Computed values

Sc$_6$N$_5$ [C2/m, monoclinic] / r2SCAN meta-GGA / V/N: 12.6 Å3/atom
MnSb2O6 [P-31m] / r2SCAN meta-GGA / V/N: 12.1 Å3/atom; vs expt.: volume 12.16 Å³/atom (298 K, diffraction)
YFe$_2$BSi [I4mm, tetragonal] / PET-OMat-S (machine-learned potential) / V/N: 13.2 Å3/atom
Lu$_4$SnGeTe$_2$ [I$\bar{4}$, tetragonal] / MACE-MPA-0 (machine-learned potential) / V/N: 37.7 Å3/atom
KTlI$_2$ [R$\bar{3}$m, rhombohedral] / MACE-MPA-0 (machine-learned potential) / V/N: 45.9 Å3/atom
TaSn$_2$ [Fddd, orthorhombic] / PET-OMAD-S (machine-learned potential) / V/N: 21.8 Å3/atom; vs expt.: volume 22.04 Å³/atom (diffraction)
Y$_5$CuIn$_4$ [P4/mmm, tetragonal] / r2SCAN meta-GGA / V/N: 25.3 Å3/atom
Ba$_4$CaMg$_3$Ge$_4$ [Pm, monoclinic] / HSE06 hybrid DFT / V/N: 29.8 Å3/atom